Calculated properties

## V4CN3 (No. 221)
PET-OMat-S (machine-learned potential) results
lowest optical phonon at the zone centre (negative if imaginary): -181.0 cm⁻¹

## yttrium orthoaluminate (YAlO3) (No. 155)
DFT-PBEsol results
static dielectric constant: 18.0
experiment: YAlO3 (Pnma): static permittivity = 16 (300 K, at 10 GHz)

## Ga2AlN3 (No. 146), +2.4% biaxial strain parallel to (0001), zero out-of-plane strain
optB88-vdW results
calculated smallest direct gap: 2.081 eV
experiment: Ga2AlN3 (alloy, P63mc): band gap = 4.09 eV (film, photoluminescence peak)

## ordered CsTa0.5Nb0.5O3 (No. 25), -2.4% (001) biaxial strain
DFT-r2SCAN results
volume: 17.8 Å³ per atom

## scandium phosphate (ScPO4) (No. 82), +0.8% (001) biaxial strain
DFT-PBEsol results
remark: doubtful
hole mass (harmonic mean over directions): 2.003 m_e

## sodium lanthanum titanate (NaLaTi2O6) (No. 123), +2% (110) biaxial strain
PET-OMat-S+D3(BJ) (machine-learned potential) results
energy relative to the unstrained cell: 9.709 meV/atom
mean in-plane stress, positive in tension: 6.459 GPa

## SrCdO2 (R-3m), on the lattice of SrCaO2
DFT (LDA) results
lowest optical phonon at the zone centre (negative if imaginary): 90.19 cm⁻¹
mean electronic relative permittivity: 4.864
long-wavelength refractive index (mean over directions): 2.205
birefringence (extraordinary less ordinary index): -0.040

## SnSi4C5 (R3m)
PET-OMat-S (machine-learned potential) results
shear modulus (Hill average): 150.7 GPa
Young's modulus (Hill average): 352.6 GPa
elastic constant C11: 382.2 GPa
elastic constant C12: 80.86 GPa
elastic constant C13: 53.28 GPa
elastic constant C33: 467.3 GPa

## Al3B5N8 (No. 25), at a pressure of 1 GPa
DFT-HSE06 results
calculated smallest direct gap: 4.173 eV

## Li2SrHfGe2 (No. 189)
DFT-PBE results
volume: 20.5 Å³ per atom

## TaTiS2Se2 (C2/m), +1.5% biaxial strain in the (100) plane
PBE+D3(BJ) results
density of states within about 0.2 eV of the Fermi level: 0.438 states/eV per atom
energy relative to the unstrained cell: 4.547 meV/atom
mean in-plane stress, positive in tension: 2.520 GPa

## ScSbGe2Te2 (P4mm), +1% biaxial strain in the (001) plane
PW91 results
remark: doubtful
density of states within about 0.2 eV of the Fermi level: 0.510 states/eV per atom

## Y2BiO2 (No. 139), +1.5% (001) biaxial strain
PET-OMAD-S (machine-learned potential) results
volume: 20.0 Å³ per atom

## Mg2PtZn (No. 123)
DFT-PBEsol results
density: 7.912 g/cm³
mean distance to the nearest neighbour: 2.737 Å
lattice constant a: 3.195 Å
lattice constant c: 6.356 Å
mean distance from the Mg site to its 10 nearest neighbours: 2.830 Å

## dicobalt silicide (Co2Si) (No. 225)
DFT-PBE results
density: 6.614 g/cm³
mean distance to the nearest neighbour: 2.283 Å
lattice constant a: 5.273 Å
mean distance from the Co site to its 4 nearest neighbours: 2.283 Å
experiment: Co2Si (Pnma): density = 7.28 g/cm³ (273 K)

## CoPt (No. 221)
DFT-PBE results
density of states within about 0.2 eV of the Fermi level: 1.615 states/eV per atom
spin polarisation near the Fermi level: -83.43 %
largest spin moment on one atom: 1.933 μB
experiment: CoPt (CuAuI type, P4/mmm): ordered moment = 1.6 μB (for Co, atomically ordered)

## TaNb2P3 (P2/m)
PET-OMat-S (machine-learned potential) results
bulk modulus: 163 GPa

## Mn2SeO4 (Fddd)
DFT-r2SCAN results
largest spin moment on one atom: 4.510 μB

## thorium monosilicide (ThSi) (No. 194), starting from the wurtzite structure
DFT-r2SCAN results
density: 6.377 g/cm³
mean distance to the nearest neighbour: 2.939 Å
lattice constant a: 5.091 Å
lattice constant c: 6.034 Å
shortest distance from Th to another atom: 2.939 Å
experiment: ThSi (Pnma): density = 8.962 g/cm³ (X-ray)

## wurtzite indium arsenide (No. 186)
DFT-PBE results
remark: doubtful
shear modulus (Hill average): 23.48 GPa
Young's modulus (Hill average): 60.62 GPa
elastic constant C11: 81.49 GPa
elastic constant C12: 37.33 GPa
elastic constant C13: 24.86 GPa
elastic constant C33: 97.59 GPa
experiment: InAs (F-43m): shear modulus = 29.5 GPa (isotropic average of measured elastic constants), Young's modulus = 74 GPa

## ordered Hg0.5Zn0.5S (No. 186), +1.6% [11-20] uniaxial strain
Stillinger-Weber (force field) results
volume: 22.4 Å³ per atom

## HfTaNb2N4 (No. 25)
DFT (LDA) results
lattice constant a: 2.975 Å
lattice constant b: 5.465 Å
lattice constant c: 5.156 Å
density: 11.91 g/cm³
mean distance to the nearest neighbour: 2.179 Å
shortest distance from Nb to its first shell of neighbours: 2.187 Å

## Co2AgAl (Fm-3m)
PW91 results
net magnetic moment: 0.33 μB per atom

## ordered Hf0.5Ti0.5VSi2 (No. 160), cell parameters taken from HfTa2TiSi4
DFT-r2SCAN results
calculated band gap: 0.00 eV

## rhombohedral potassium hexafluoroarsenate
HSE06@PBE results
calculated band gap: 7.26 eV

## YIn4N5 (No. 71)
PET-OMAD-S (machine-learned potential) results
formation energy: -0.25 eV per atom

## GaAl2P3 (I-4m2)
GFN1-xTB (tight binding) results
elastic constant C44: 48.76 GPa

## Cs2AuInBr6 (No. 225), cell parameters taken from Cs2AgInBr6
PBE+D3 results
lowest optical phonon at the zone centre (negative if imaginary): 17.48 cm⁻¹

## ordered AlAs0.5Sb0.5 (No. 115)
DFT-PBE results
mean electron effective mass: 0.11 electron masses

## CuGaBr4 (No. 12), -0.5% [010] uniaxial strain
SevenNet-l3i5+D3(BJ) (machine-learned potential) results
volume: 25.0 Å³ per atom

## ordered Al0.75In0.25N (No. 221), -1% [110] uniaxial strain
DFT (LDA) results
remark: without LO-TO splitting
highest zone-center phonon frequency: 772 cm⁻¹

## ordered In0.125Ga0.75Al0.125N (No. 6), +0.5% (010) biaxial strain
DFT-r2SCAN results
volume: 11.8 Å³ per atom